Within HSE, A15 Nb3Si [Pm-3n, No. 223] (+1% uniaxial strain along [110]) is found to have a computed band gap of 0.0 eV. As measured, unstrained Nb3Si (Pm-3n) has a band gap of 0 eV (a metal, no gap).